Computed values

At the HSE06 with spin-orbit coupling level, Ba3Ta2Se9 (P21/c) (on the r2SCAN+rVV10 structure) shows a calculated band gap of 1.9 eV. As measured, it has a band gap of 1.6 eV (monoclinic Ba3TM2Se9 type, powder, 298 K, UV-vis diffuse reflectance).
According to HSE06+D3, Tl₂SeO₄ (No. 62) (remark: D3 may have made this false) has a calculated band gap of 4.9 eV.
At the HSE level, CaZnOS (No. 186) shows a calculated band gap of 4.0 eV. Measurements on CaZnOS (P63mc) find a band gap of 3.7 eV (experimental value quoted from Sambrook et al. 2007).
At the HSE06+D3 level, orthorhombic LiGaS₂ shows a calculated band gap of 4.4 eV. In the lab, LiGaS2 (Pna21) shows a band gap of 4.15 eV (orthorhombic Pna21, single crystal, optical absorption).
At the optB86b-vdW level, 3R-ZrCl₂ shows a calculated band gap of 0.8 eV.
According to vdW-DF-cx, baddeleyite (ZrO₂) has a calculated band gap of 3.7 eV. As measured, it has a band gap of 5.5 eV.
At the HSE06 with spin-orbit coupling level, AlVTe₂O₈ (No. 14) (cell and ions relaxed in r2SCAN+rVV10) shows a calculated band gap of 3.9 eV. Experiment gives it a band gap of 2.9 eV (UV-vis diffuse reflectance).
According to HSE, RbPb₂Br₅ (No. 140) has a calculated band gap of 3.9 eV. In experiments on it, the optical gap is 3.42 eV (polarized optical absorption edge).
At the r2SCANh level, Sm₂Ti₂O₅S₂ (No. 139) (at the r²SCAN equilibrium geometry) (remark: 4f levels left out) shows a calculated band gap of 1.8 eV. In the lab, it shows a band gap of 2.13 eV.
According to r²SCAN, PbCl2-type BaBr₂ has a calculated band gap of 4.8 eV.
At the r²SCAN level, BiCu₃S₃ (No. 19) shows a calculated band gap of 0.8 eV. Experiment gives it an optical gap of 1.4 eV (direct forbidden Tauc fit, optical absorption).
According to HSE06 with spin-orbit coupling, KAg₁₁V₄O₁₆ (No. 61) (at the r²SCAN equilibrium geometry) has a calculated band gap of 2.1 eV.
At the optB86b-vdW level, double perovskite Cs₂NaBiCl₆ shows a calculated band gap of 3.7 eV. When it is measured, the optical gap is 3.1 eV (powder, diffuse reflectance).
According to LC-ωPBE, pyrope (Mg₃Al₂Si₃O₁₂) (at the r²SCAN equilibrium geometry) has a calculated band gap of 12.8 eV. Experimentally, it has a band gap of 8.7 eV (pyrope, 300 K, normal-incidence specular reflectance).
At the HSE06 with spin-orbit coupling level, ZrSe₃ (No. 11) (cell and ions relaxed in r2SCAN+rVV10) shows a calculated band gap of 0.9 eV. In the lab, ZrSe3 (P21/m) shows an optical gap of 1.2 eV (ZrSe3 type, optical absorption).
According to revPBE+D3, orpiment (As₂S₃) has a calculated band gap of 1.4 eV. In experiments on it, the band gap is 2.6 eV (orpiment, approximate).
At the B3LYP level, K₃B₆O₁₀Br (No. 160) shows a calculated band gap of 6.8 eV.
According to r2SCANh, wadeite-type K₂Si₄O₉ has a calculated band gap of 6.5 eV.
According to vdW-DF2, KCN (No. 59) has a calculated band gap of 5.2 eV.
At the DD-RSH-CAM with spin-orbit coupling level, Rh₂O₃ (No. 167) (at the r²SCAN equilibrium geometry) shows a calculated band gap of 2.6 eV. In the lab, it shows an optical gap of 1.22 eV (Rh2O3-I, corundum, indirect, weak transition near 830 nm, reflectance).
According to B3LYP, K₂WO₄ (No. 12) has a calculated band gap of 6.4 eV.
At the r2SCAN with spin-orbit coupling level, Pb4(BO3)2(SO4) (P21/c) (on the r2SCAN structure) shows a calculated band gap of 3.2 eV. As measured, it has a band gap of 4.03 eV (monoclinic).
According to B3LYP, ZnTa₂O₆ (No. 136) has a calculated band gap of 4.7 eV. Experimentally, ZnTa2O6 (Pbcn) has a band gap of 4.36 eV.
At the QSGW with the vertex level, B1 PbTe (cell and ions relaxed in r2SCAN+rVV10) shows a calculated band gap of 1.2 eV. Experiment gives PbTe (Fm-3m) a band gap of 0.32 eV (298 K).